Calculations on Hf₂BO in #166 with TPSS yield a calculated VBM–CBM gap of 0.00 eV.
With PBE, we obtain for TaW₂ReSe₈ in #25 (-0.8% uniaxial strain along [001]) a calculated VBM–CBM gap of 0.00 eV.
Calculations on Ge₅OSe₄ in #139 with PBEsol yield a calculated VBM–CBM gap of 0.00 eV.
Calculations on t-tellurium (-2% biaxial strain in the (0001) plane) with PBE+D3(BJ) yield a calculated VBM–CBM gap of 0.00 eV. When unstrained Te (hexagonal, P3121) is measured, the band gap is 0.33 eV.
Calculations on NaSrP in #189 (+1% biaxial strain in the (0001) plane) with HSE06@PBE yield a calculated VBM–CBM gap of 1.87 eV.
Calculations on ordered MgS₀.₅Se₀.₅ in #166 with HSE06 yield a calculated VBM–CBM gap of 2.88 eV.
With PBEsol, we obtain for TiGeC₂ in #186 (+0.8% biaxial strain in the (0001) plane) a calculated VBM–CBM gap of 1.13 eV.
With r²SCAN+rVV10, we obtain for AlBN2 in C2/m (at 3 GPa) a calculated VBM–CBM gap of 3.16 eV.
Calculations on a 2D slab of BiSbTe₃ (+3% biaxial strain in its plane) with HSE06@PBE yield a calculated VBM–CBM gap of 0.91 eV.
Calculations on InHF₂ in #123 (+3% biaxial strain in the (001) plane, other dimensions held) with GW (G₀W₀@PBE) yield a calculated VBM–CBM gap of 2.75 eV.
With PW91, we obtain for ordered Sc₀.₅Al₀.₅N in #187 a calculated VBM–CBM gap of 1.76 eV.
With LDA, we obtain for Sn₅Ga₃ in #166 a calculated VBM–CBM gap of 0.00 eV.
Calculations on Zn₃PSb in #25 (-1.2% biaxial strain in the (001) plane) with PBEsol yield a calculated VBM–CBM gap of 0.00 eV.
Calculations on tetragonal tungsten trioxide in #129 with PBEsol yield a calculated VBM–CBM gap of 0.53 eV. In the lab, WO3 (P21/c) shows a band gap of 2.7 eV (indirect).
With PBEsol, we obtain for BaB₂ZrO₆ in #148 a calculated VBM–CBM gap of 4.33 eV.
Calculations on Sc2AlN3 in Immm (+0.5% biaxial strain in the (001) plane) with MS2 yield a calculated VBM–CBM gap of 0.85 eV.
With HSE06, we obtain for cinnabar mercury telluride a calculated VBM–CBM gap of 0.89 eV. Experiment gives HgTe (F-43m) a band gap of 0 eV (a semimetal, at an unstated temperature).
Calculations on Ba₂TiSnO₆ in #123 (+2% biaxial strain in the (100) plane) with PBEsol yield a calculated VBM–CBM gap of 2.19 eV.
Calculations on ordered SnS₁.₅Se₀.₅ in #156 with LDA yield a calculated VBM–CBM gap of 0.44 eV.
With PBEsol, we obtain for alpha-PbO2-type tin dioxide in #60 a calculated VBM–CBM gap of 1.21 eV. When SnO2 (Pbcn) is measured, the band gap is 3.74 eV (film, optical transmission).
With HSE06, we obtain for rhombohedral Al4C3 in R-3m a calculated VBM–CBM gap of 2.19 eV. Experiment gives it a band gap of 2.0 eV (approximate value).
Calculations on LuNi₅ in #191 (-1.2% biaxial strain in the (11-20) plane) with PBEsol yield a calculated VBM–CBM gap of 0.00 eV.
With r2SCAN, we obtain for TaW₂Mo₂C₅ in #156 (at 6 GPa) a calculated VBM–CBM gap of 0.00 eV.
With r2SCAN, we obtain for Ti2TaMoAl12 in P4/mmm (+3% shear strain between [110] and [001]) a calculated VBM–CBM gap of 0.00 eV.
With PBE, we obtain for lithium phosphate (Li₃PO₄) in #139 a calculated VBM–CBM gap of 2.13 eV. Experimentally, Li3PO4 (Pnma) has an optical gap of 8.16 eV (single crystal, 293 K, optical absorption edge at K = 100 cm-1).
With GW (G₀W₀@PBE), we obtain for rocksalt barium selenide in #225 a calculated VBM–CBM gap of 3.07 eV. Experiment gives BaSe (Fm-3m) a band gap of 3.7 eV.
With r2SCAN, we obtain for rock-salt ZrN in Fm-3m (-0.75% biaxial strain in the (001) plane) a calculated VBM–CBM gap of 0.00 eV. Measurements on unstrained ZrN (Fm-3m) find a band gap of 0 eV (a metal, no gap).
Calculations on CoInO3 in R32 (at 4 GPa) with HSE06 yield a calculated VBM–CBM gap of 3.61 eV.
With HSE06@PBE, we obtain for rubidium hexachlorotellurate (Rb₂TeCl₆) in #225 a calculated VBM–CBM gap of 3.07 eV. Experimentally, it has an optical gap of 2.38 eV (300 K, diffuse reflectance).
With GW (G₀W₀@PBE), we obtain for rocksalt calcium selenide in #225 a calculated VBM–CBM gap of 3.55 eV. As measured, it has a band gap of 3.85 eV (NaCl type, single crystal, 2 K, indirect, X conduction band to Gamma valence band).
Calculations on Na2CdSn in P63/mmc with HSE06+D3(BJ) yield a calculated VBM–CBM gap of 0.00 eV.
With r2SCAN, we obtain for ordered ZnS₀.₅Se₀.₅ in #115 a calculated VBM–CBM gap of 2.17 eV.